We ran HSE06 hybrid DFT on orthorhombic Ba2BiInS5 (Cmc21) and found that its computed minimum vertical gap between the valence and conduction bands is 2.76 eV and its computed energy gap including spin-orbit interaction is 2.10 eV. Measurements on it find an optical gap of 1.55 eV (powder, 298 K, diffuse reflectance).
We ran HSE06+D3 on tetragonal LuBiO4 (I41/amd) and found that its computed minimum vertical gap between the valence and conduction bands is 2.49 eV, its computed energy gap including spin-orbit interaction is 2.48 eV, its mass density is 8.47 g/cc and its E_hull (compound itself excluded from the hull) is 230 meV/atom.
When tetragonal GaPaO4 (I41/a) is calculated with HSE06 hybrid DFT, the computed minimum vertical gap between the valence and conduction bands is 4.74 eV, the computed energy gap including spin-orbit interaction is 4.58 eV, the mass density is 8.55 g/cc and the E_hull (compound itself excluded from the hull) is 0 meV/atom.
We ran r2SCAN+U+rVV10 on triclinic (H3O)PbFe5(HSO4)6(SO4)6 (P1) and found that its computed minimum vertical gap between the valence and conduction bands is 1.80 eV.
We ran HSE06 hybrid DFT on tetragonal copper aluminum ditelluride (P-4m2) and found that its computed minimum vertical gap between the valence and conduction bands is 1.64 eV. Experiment gives CuAlTe2 (chalcopyrite, I-42d) a band gap of 2.06 eV (300 K).
We ran HSE06 hybrid DFT on monoclinic rubidium orthoborate (P21/c) and found that its computed minimum vertical gap between the valence and conduction bands is 4.19 eV and its computed energy gap including spin-orbit interaction is 4.19 eV.
We ran HSE06 hybrid DFT on rhombohedral Tl6Ti2O7 (R-3) and found that its computed minimum vertical gap between the valence and conduction bands is 3.00 eV.
When Sr2ZnO3 (Immm) is calculated with HSE06 hybrid DFT, the computed minimum vertical gap between the valence and conduction bands is 2.48 eV and the computed energy gap including spin-orbit interaction is 2.41 eV.
We ran HSE06 hybrid DFT on trigonal K3TaNb2O9 (P-3) and found that its computed minimum vertical gap between the valence and conduction bands is 5.66 eV, its computed energy gap including spin-orbit interaction is 5.54 eV, its mass density is 4.55 g/cc and its E_hull (compound itself excluded from the hull) is 4 meV/atom.
When PbCuO2 (Imma) is calculated with HSE06 hybrid DFT, the computed minimum vertical gap between the valence and conduction bands is 2.74 eV, the mass density is 8.78 g/cc and the E_hull (compound itself excluded from the hull) is 42 meV/atom.
When tetragonal AgCu2NbTe4 (P-42m) is calculated with HSE06 hybrid DFT, the computed minimum vertical gap between the valence and conduction bands is 2.03 eV.
When cubic barium aluminum tantalate (Fm-3m) is calculated with HSE06 hybrid DFT, the computed minimum vertical gap between the valence and conduction bands is 5.19 eV.
We ran HSE06 hybrid DFT on stibiocolumbite (NbSbO4) and found that its computed minimum vertical gap between the valence and conduction bands is 3.83 eV and its computed energy gap including spin-orbit interaction is 3.72 eV. When it is measured, the band gap is 3.1 eV (powder, diffuse reflectance) and the band gap is 3.1 eV (powder).
When monoclinic Co2F5 (C2/c) is calculated with r2SCAN+U, the computed minimum vertical gap between the valence and conduction bands is 1.49 eV.
When monoclinic LaYO2(CN2) (P2/m) is calculated with HSE06 hybrid DFT, the computed minimum vertical gap between the valence and conduction bands is 5.05 eV.
When monoclinic Li6ZnGeSi2Te2Se8 (P21) is calculated with HSE06 hybrid DFT, the computed minimum vertical gap between the valence and conduction bands is 2.75 eV and the computed energy gap including spin-orbit interaction is 2.46 eV.